When HgCd₂S₃ (space group Cmc2₁, #36) is calculated with Stillinger-Weber (force field), the volume is 24.9 Å³/atom.
When CuNiTi (space group I4mm, #107) is calculated with SevenNet-l3i5 (machine-learned potential), the volume is 12.9 Å³/atom.
When Ga₂SeS (space group Pmn2₁, #31) is calculated with r2SCAN, the volume is 24.4 Å³/atom.
When Pb₄InTe₅ (space group I4/mmm, #139) is calculated with PET-OMat-S (machine-learned potential), the volume is 34.7 Å³/atom.
We ran PET-OMat-S (machine-learned potential) on rock-salt InSe and found that its volume is 26.0 Å³/atom.
When SnCdGe₂O₇ (space group C2, #5) is calculated with MACE-MPA-0 (machine-learned potential), the volume is 13.4 Å³/atom.
We ran PBE+D3 on PbK₂PBr (space group Cmmm, #65) (remark: doubtful: the k-mesh, or the interpolation on it, may be too coarse) and found that its volume is 35.7 Å³/atom.
We ran PET-OMAD-S+D3(BJ) (machine-learned potential) on orthorhombic SrSnO3 (space group Pnma) and found that its volume is 13.0 Å³/atom. In the lab, it shows a volume of 13.13 Å³/atom (diffraction).
When Zr₃HfN₄ (space group P-6m2, #187) is calculated with PBEsol, the volume is 11.7 Å³/atom.
When HfAlN₂F (space group P-6m2, #187) is calculated with PET-MAD-S 1.6 (machine-learned potential), the volume is 11.3 Å³/atom.
We ran r2SCAN on AlIn₃As₂PSb (space group Amm2, #38) and found that its volume is 27.9 Å³/atom.
We ran PBE on NbGa3 (space group Fmmm) and found that its volume is 16.1 Å³/atom. In experiments on NbGa3 (I4/mmm), the volume is 15.65 Å³/atom (293 K, diffraction).
When Sn₂NiAg (space group P-3m1, #164) is calculated with PBE, the volume is 20.5 Å³/atom.
When W₂NbTaTe₈ (space group Pm, #6) is calculated with PBE, the volume is 27.6 Å³/atom.
We ran PBE on Co₄WTi (space group P-6m2, #187) and found that its volume is 12.2 Å³/atom.
When 3R-NbSe₂ is calculated with PBE+D3(BJ), the volume is 21.0 Å³/atom. In the lab, NbSe2 (R3m) shows a volume of 21.62 Å³/atom (diffraction).
We ran PET-OMat-S (machine-learned potential) on Mg5Zn (space group P-62m) and found that its volume is 21.0 Å³/atom.
We ran PBE on Ge₂HfSiN₄O₂ (space group P1, #1) and found that its volume is 15.2 Å³/atom.
We ran PBEsol on Pb₆S₃Se₂Te (space group C2/m, #12) and found that its volume is 27.7 Å³/atom.
When rhombohedral FeBiO₃ is calculated with CHGNet 0.3.0 (machine-learned potential) (remark: not the ground state), the volume is 12.8 Å³/atom. In experiments on it, the volume is 12.46 Å³/atom (298 K, diffraction).
We ran PBE on Rb4F2BrCl (space group P4/m) and found that its volume is 30.7 Å³/atom.
We ran rigid-ion Morse (force field) on SnZrSrBaO₆ (space group I-4, #82) (remark: doubtful) and found that its volume is 14.2 Å³/atom.
When CrPbO₄ (space group Cmmm, #65) is calculated with MACE-MPA-0 (machine-learned potential), the volume is 12.2 Å³/atom. In the lab, CrPbO4 (P21/c) shows a volume of 14.67 Å³/atom (diffraction).
When NaLiLa2Ti4O12 (space group I4/mmm) is calculated with r2SCAN, the volume is 11.6 Å³/atom.
We ran r2SCAN on Th₄O₄SeS₃ (space group I4mm, #107) and found that its volume is 18.2 Å³/atom.
We ran PET-MAD-S 1.6 (machine-learned potential) on Sn3PbGe4Si4 (space group P1) and found that its volume is 25.8 Å³/atom.
When Na3As2PH18 (space group P-3m1) is calculated with PET-OMat-S (machine-learned potential), the volume is 9.5 Å³/atom.
When SrSi₂ (space group P4₁32, #213) is calculated with r2SCAN, the volume is 23.3 Å³/atom. As measured, it has a volume of 23.26 Å³/atom (diffraction).
When WGeSi (space group P4/nmm, #129) is calculated with PET-MAD-S 1.6 (machine-learned potential), the volume is 14.2 Å³/atom.
We ran PET-MAD-S 1.6 (machine-learned potential) on GaIn₃Te₂Se₂ (space group C2, #5) and found that its volume is 30.4 Å³/atom.
When Al₄Co₃ (space group C2/m, #12) is calculated with MACE-MPA-0 (machine-learned potential), the volume is 14.4 Å³/atom.
When W₂TaGe₂Si₄ (space group Cm, #8) is calculated with MACE-MPA-0 (machine-learned potential), the volume is 14.3 Å³/atom.